With PBEsol, we obtain for AlInN4Sc2 [R-3m] (uniaxially strained by +2% along [0001], zero transverse strain) a calculated lowest direct band-gap energy E_dir of 1.929 eV.
Calculations on GaTi2 [P63/mmc] (uniaxially strained by +2% along [11-20], zero transverse strain) with PW91 yield a calculated band gap E_g of 0.00 eV.
With WC, we obtain for Al2RhRu [P4/mmm] a N(E) within ~0.2 eV of E_F of 0.411 states/eV per atom and a Fermi velocity averaged over the Fermi surface of 5.713 10⁵ m/s.
In the lab, CMn3Sn (Pm-3m) shows a saturation moment per atom of 0.234 μB (cubic antiperovskite, powder, 5 K, SQUID magnetization). Calculations on CMn3Sn [Pm-3m] with PBE yield a net magnetization of 0.63 Bohr magnetons per atom.
With r2SCAN, we obtain for a sheet of TaWMoS6 (+2.4% biaxial strain in its plane) an E_vac − E_F of 5.97 eV.
With PBE, we obtain for Zr10Al3Sb3 [P-62m] (+2.4% biaxial strain in the (0001) plane) a V/N of 22.6 Å3/atom.
With PET-OMat-S (machine-learned potential), we obtain for Fe3Ni5 [Pmm2] ((001) plane strained biaxially by +0.5%) a strain energy per atom of 0.590 meV/atom and an average in-plane stress (tensile positive) of 1.688 GPa.
When BaTiO3 (P4mm) is measured, the volume is 12.86 Å³/atom (diffraction). Calculations on tetragonal BaTiO3 [P4mm] with r2SCAN yield a V/N of 13.0 Å3/atom.